{"formula": "LiPF6", "sg": "R-3", "xc": "r2SCAN0", "calculated least direct gap [eV]": 12.50, "density [g/cm³]": 3.00, "energy above competing phases [meV/atom]": -83, "measured": "density 2.84 g/cm³"}
{"formula": "zirconyl fluoride", "sg": "P4/mmm", "xc": "HSE06", "calculated least direct gap [eV]": 4.97}
{"formula": "nickel phosphorus trisulfide", "sg": "C2/m", "xc": "HSE06", "calculated least direct gap [eV]": 3.05, "measured": "optical gap 1.8 eV (roughly, the onset of absorption above weak d–d peaks, between 10 and 400 K, by spectroscopic ellipsometry, on a single crystal)"}
{"formula": "double perovskite Sr₂InTaO₆", "xc": "HSE06", "calculated least direct gap [eV]": 2.24, "measured": "band gap 3.84 eV (powder, diffuse reflectance)"}
{"formula": "CsTl2NbSe4", "sg": "I-42m", "xc": "HSE06", "calculated least direct gap [eV]": 2.72, "calculated band gap with spin-orbit coupling [eV]": 2.59}
{"formula": "CuZn₂GaTe₄", "sg": "I4̄2m", "xc": "HSE06", "calculated least direct gap [eV]": 1.77}
{"formula": "ThNF", "sg": "R-3m", "xc": "optB86b-vdW", "calculated least direct gap [eV]": 2.25, "measured": "band gap 3.0 eV (approximate experimental value)"}
{"formula": "Tl2MgF4", "sg": "I4/mmm", "xc": "HSE06", "calculated least direct gap [eV]": 4.69}
{"formula": "TlSnSbSe₃", "sg": "P1̄", "xc": "HSE06", "calculated least direct gap [eV]": 0.88}
{"formula": "belloite (Cu(OH)Cl)", "xc": "HSE06", "calculated least direct gap [eV]": 3.31}
{"formula": "LiBeN", "sg": "Pnma", "xc": "PBE", "calculated least direct gap [eV]": 5.05}
{"formula": "KPbSb", "sg": "P63mc", "xc": "HSE06", "calculated least direct gap [eV]": 0.83, "density [g/cm³]": 5.27, "energy above competing phases [meV/atom]": -24}
{"formula": "orthorhombic lanthanum gallate", "sg": "Pnma", "xc": "HSE06", "calculated least direct gap [eV]": 5.50, "measured": "band gap 4.4 eV"}
{"formula": "Na₅(C₂)(CN)(CN₂)", "sg": "Imm2", "xc": "HSE06", "calculated least direct gap [eV]": 4.85}
{"formula": "rock-salt calcium telluride", "sg": "Fm3̄m", "xc": "HSE06", "calculated least direct gap [eV]": 3.53}
{"formula": "LaCuS₂", "sg": "P2₁/c", "xc": "HSE06", "calculated least direct gap [eV]": 2.20}
{"formula": "CdFeF₄", "sg": "Cmmm", "xc": "r2SCAN+U", "calculated least direct gap [eV]": 1.54}
{"formula": "Na2PtH4", "sg": "P4/mmm", "xc": "HSE06", "calculated least direct gap [eV]": 0.95, "density [g/cm³]": 4.52, "energy above competing phases [meV/atom]": 5}
{"formula": "Hg₇O₆Cl₂", "sg": "P1̄", "xc": "r2SCAN+rVV10", "calculated least direct gap [eV]": 1.69}
{"formula": "AuInO2", "sg": "P63/mmc", "xc": "r2SCAN+rVV10", "calculated least direct gap [eV]": 1.39}
{"formula": "thallium calcium bromide", "sg": "Pnma", "xc": "HSE06", "calculated least direct gap [eV]": 4.37}
{"formula": "NaFe(SeO3)2", "sg": "P21/c", "xc": "HSE06", "calculated least direct gap [eV]": 3.22}
{"formula": "CoS3", "sg": "Pnnm", "xc": "HSE06", "calculated least direct gap [eV]": 1.30}
{"formula": "RbMgAs", "sg": "P-6m2", "xc": "HSE06", "calculated least direct gap [eV]": 1.20}